First-principles data

Calculations on MgCdZnSe₃ in P6₃mc (at a pressure of 6 GPa) with GW (G0W0@HSE06) yield a computed smallest direct gap of 2.869 eV and a median energy of the optical transitions of 7.488 eV.
With r2SCAN, we obtain for HfPt₂S₂Se₄ in P3m1 (biaxial ε∥ = -1.6%, (0001) plane) a computed band gap of 0.66 eV.
Calculations on K₃VTe₄ in I4̄3m with PBEsol (remark: without LO-TO splitting) yield a highest zone-center phonon frequency of 295 cm-1.
With HSE06, we obtain for CaAg₂S₂ in P3̄m1 (at a pressure of 20 GPa) a volume of 17.1 Å³/atom.
With EAM (force field), we obtain for WMo₆ in C2/m (biaxial ε∥ = +1.6%, (001) plane) a volume of 16.0 Å³/atom.
With HSE06+D3, we obtain for ZrSn₂S₂Se₄ in Cm (at a pressure of 2 GPa) a computed smallest direct gap of 1.429 eV.
Calculations on Sc₅SiTe₄ in I4/m ((001)-plane biaxial strain: +4.5%, cell clamped out of plane) with r2SCAN+D3(BJ)-ATM+SOC yield a computed band gap of 0.00 eV.
With MN12-SX, we obtain for RaPtCl₆ in R3̄m an onset of strong absorption (10 per μm) of 3.959 eV, a reflectance at 589 nm of 12.37 %, a refractive index at 589 nm of 2.085, an extinction coefficient at 589 nm of 0.000, a refractive index at 193 nm of 1.746 and an extinction coefficient at 193 nm of 1.046.
With r2SCAN, we obtain for ordered AlSb₀.₆As₀.₄ in C2 a mean distance from the Sb site to its 4 nearest neighbours of 2.663 Å.
With HSE06, we obtain for La₃Ni₂S₆ in I4/mmm a computed band gap of 0.00 eV.
Calculations on Ti₆Al₃C₂N in P6₃22 (biaxial ε∥ = +0.75%, (0001) plane) with PET-OMat-S (machine-learned potential) yield a volume of 13.9 Å³/atom.
Calculations on Ni₃Sb in P6₃/mmc with HSE06 yield a volume of 12.5 Å³/atom. In experiments on Ni3Sb (Pmmn), the volume is 13.02 Å³/atom (diffraction).
With r2SCAN, we obtain for Tl₂GeSe₃ in P1̄ (biaxial ε∥ = -1.5%, (001) plane) a longest distance from Ge to its first shell of neighbours of 2.416 Å and a strain normal to the (001) plane of 1.065 %.
Calculations on Ti₅Mo in Amm2 with vdW-DF-C09 yield a density of states within about 0.2 eV of the Fermi level of 1.516 states/eV per atom.
Calculations on RuNiAl in P3m1 (on the lattice of CoNiAl) with PBEsol yield a density of states within about 0.2 eV of the Fermi level of 0.983 states/eV per atom.
Calculations on UPb in Pm-3m with SevenNet-l3i5 (machine-learned potential) (remark: doubtful: the cell is unstable against strain in DFT) yield an elastic constant C11 of 53.92 GPa, an elastic constant C12 of 75.74 GPa and an elastic constant C44 of 27.68 GPa.
Calculations on W₂CrMn in Fm3̄m with HSE06 yield a lowest optical phonon at the zone centre (negative if imaginary) of 153.7 cm⁻¹.
Calculations on Ga₂AlB₂As₅ in R3m (R3m chemical order, 10% hetero-pairs) with HSE06 yield a density of 4.915 g/cm³, a mean distance to the nearest neighbour of 2.236 Å, a lattice constant a of 3.756 Å and a lattice constant c of 93.34 Å.
Calculations on C₄H₅BrN₂O in P1̄ ((001)-plane biaxial strain: -3%, cell clamped out of plane) with r2SCAN+D3(BJ) yield a hole mass (harmonic mean over directions) of 2.817 m_e, an energy relative to the unstrained cell of 2.446 meV/atom and a mean in-plane stress, positive in tension of -1.405 GPa.
Calculations on ordered Ta₀.₅Nb₀.₅C in P6̄m2 with r2SCAN (remark: without LO-TO splitting) yield a highest zone-center phonon frequency of 734 cm-1.
With r2SCAN, we obtain for V2WCr2 in R-3m a volume of 13.0 Å³/atom.
With MACE-MPA-0 (machine-learned potential), we obtain for Sc₆CN₂ in C2/m a lowest optical phonon at the zone centre (negative if imaginary) of 156.1 cm⁻¹.
With r2SCAN+rVV10, we obtain for carbon diselenide in Pa3̄ (remark: doubtful: it includes the strain energy of another functional's geometry) a formation energy of 0.69 eV/atom.
Calculations on Sr₂CaBr₆ in C2/m ([001] axis strained uniaxially by -0.75%) with HSE06+D3 yield a lattice constant a of 17.52 Å, a lattice constant b of 4.548 Å, a lattice constant c of 7.794 Å, a density of 3.717 g/cm³, a mean distance to the nearest neighbour of 2.971 Å and a shortest distance from Ca to its first shell of neighbours of 2.922 Å.